Calculated properties

r2SCAN gives ScBi2FeO6 (R3, #146) (remark: not the ground state) a largest on-site spin moment of 3.869 μB.
PBE predicts that the C54 titanium digermanide(1 0 0) surface (Fddd, #70) (t_film = 5.1 Å) has a work function Φ of 4.64 eV.
r2SCAN predicts that the Ga2AlSb3(1 0 0) surface (I-4m2, #119) (t_film = 6.6 Å) has an average nearest-neighbour interatomic distance of 2.657 Å, a slab thickness between the outermost nuclei of 4.890 Å and a closest atom–atom distance of 2.643 Å.
PBE gives the InGaNAs(11-20) surface (R3m, #160) (t_film = 3.7 Å) an E_vac − E_CBM of 3.95 eV.
LDA predicts that rock-salt indium nitride has a near-Fermi-level density of states (DOS, window half-width ≈ 0.2 eV) of 0.039 states/eV per atom.
SevenNet-0 (machine-learned potential) gives the RhCo2(10-10) surface (P-3m1, #164) (t_film = 6.7 Å) a surface energy γ of 1.95 J/m².
MACE-MPA-0 (machine-learned potential) predicts that P_O in bismuth oxysulfide (I4/mmm, #139) (1 in every 10 substituted) has a substitution energy of 5.53 eV.
PBE gives Te_Al[0] (site 1 of 2) in defect chalcopyrite CdAl2Te4 (I-4, #82) (35-atom supercell) an avg. 1NN radial relaxation around the defect (+ outward, − inward) of 0.374 Å and a maximum host-atom displacement of 0.434 Å.
PBE predicts that a (110) film of CsI (about 10 Å thick, with Rb for the outermost Cs) has an average nearest-neighbour interatomic distance of 3.907 Å, a vertical distance between the top and bottom atoms of 6.447 Å and a distance from a substituent to the closest unsubstituted atom of the slab of 3.834 Å.
PET-OMAD-S (machine-learned potential) predicts that Cd4Hg4TeS3Se4 (R3m, #160) has a Hill shear modulus of 13.52 GPa, a polycrystalline Young's modulus (Hill) of 37.29 GPa, a c11 of 75.90 GPa, a c12 of 42.56 GPa, a c13 of 37.11 GPa and a c33 of 77.73 GPa.
r2SCAN predicts that Vac_Pb[0] in PbGe (F-43m, #216) (lead-rich, 32 atoms/cell) (remark: doubtful: it includes the strain energy of another functional's geometry) has an E_f of 2.70 eV.
PBE predicts that In5AsSb4 (I-4m2, #119) has a c44 of 25.88 GPa, a Poisson's ratio from the Hill-averaged bulk and shear moduli of 0.279, an empirically predicted hardness HV of 3.010 GPa, a polycrystalline longitudinal elastic wave velocity vl of 3.480 km/s, an aggregate shear-wave velocity VS of 1.926 km/s and a Debye temperature derived from elastic moduli of 195.1 K.
PBE predicts that the (100) surface of cotunnite-type CaH2 (Pnma) (14.8 Å film) has a computed minimum direct band gap of 3.413 eV.
LDA predicts that the Si3Ge2Sn(11-20) surface (P3m1, #156) (H-capped slab of thickness 4.0 Å) has an E_vac − E_CBM of 3.08 eV.
Measurements on NiSi2 (Fm-3m) find a volume of 13.17 Å³/atom (diffraction). PBE predicts that CaF2-type nickel disilicide has a volume per atom of 13.5 Å³/atom.
PW91 predicts that a freestanding sheet of Sn2SiGeSe8 (remark: doubtful: it includes the strain energy of another functional's geometry) has a ΔHf of -0.26 eV/atom.
As measured, CrSi (P213) has a work function of 3.47 eV (298 K). LDA gives the (001) surface of CrSi (P213) (4.5 Å film) a work function Φ of 4.81 eV.
SCAN gives RbAuSe (Cmcm, #63) (at a (100) biaxial strain of +1.6%) a computed maximum gap around the Fermi energy of 2.067 eV and a computed energy separation between the highest filled and lowest empty states of 2.067 eV.
PBE gives P_Si (next to 2 C) in Si3C (P-4m2, #115) (8.33% P doping) an a-axis length of 3.464 Å, a length of lattice vector c of 4.971 Å, a ⟨d⟩ from the doped site to its 2 NNs of 2.039 Å and a ΔV_atom/V_atom of -0.092 %.
PBE predicts that Vac_Sc[0] in ScCo2 (Fd-3m, #227) (24-atom supercell) has an avg. 1NN radial relaxation around the defect (+ outward, − inward) of -0.045 Å and a maximum host-atom displacement of 0.362 Å.
Measurements on bulk CdCl2 (R-3m) find a band gap of 6.4 eV (single crystal, near-normal-incidence reflectance). HSE06@PBE predicts that a freestanding sheet of cadmium chloride (R-3m, #166) (2-layer slab) has a computed minimum direct band gap of 5.027 eV.
r2SCAN+rVV10 gives a freestanding sheet of AsP a computed maximum gap around the Fermi energy of 0.750 eV and a computed energy separation between the highest filled and lowest empty states of 0.750 eV.
PBEsol predicts that the Hf2CH(11-20) surface (R-3m, #166) (t_film = 8.2 Å) has a slab thickness between the outermost nuclei of 6.527 Å and a closest atom–atom distance of 2.103 Å.
PBEsol predicts that Li_Na[0] in NaLiNb2O6 (R3, #146) (40-atom cell, chemical potentials of the pure elements) has an E_f of -0.28 eV.
PBEsol predicts that Ti3MnO8 (P6_3mc, #186) has a largest on-site spin moment of 2.727 μB.
PBEsol+D3 predicts that Si_P[0] (site 3 of 3) in a sheet of silicon phosphide (36-atom supercell) (remark: doubtful) has a VBM depth below vacuum of 5.39 eV.
HSE06 gives hafnium titanate (I4_1/a, #88) (remark: doubtful: it includes the strain energy of another functional's geometry) a mixing energy relative to HfO2 and TiO2 in the P42/nmc structure of -68.19 meV atom⁻¹.
PW91 gives the C54-titanium disilicide(1 0 0) surface (t_film = 3.6 Å) (remark: doubtful: it includes the strain energy of another functional's geometry) a surface energy γ of 1.85 J/m².
RPBE predicts that InGaTe5 (I-4, #82) has a computed minimum direct band gap of 1.037 eV.
PET-OMat-S (machine-learned potential) gives the NiAs-type nickel(II) sulfide(11-20) surface (t_film = 3.4 Å) a surface energy γ of 0.14 J/m².
PET-MAD-S 1.6 (machine-learned potential) gives Zn5SSe4 (I-4m2, #119) (remark: without LO-TO splitting) a highest phonon wavenumber at q = 0 (without LO–TO splitting) of 296 1/cm.
r2SCAN gives MoGeSi (I4mm) (remark: doubtful: it includes the strain energy of another functional's geometry) a ΔHf of -0.26 eV/atom.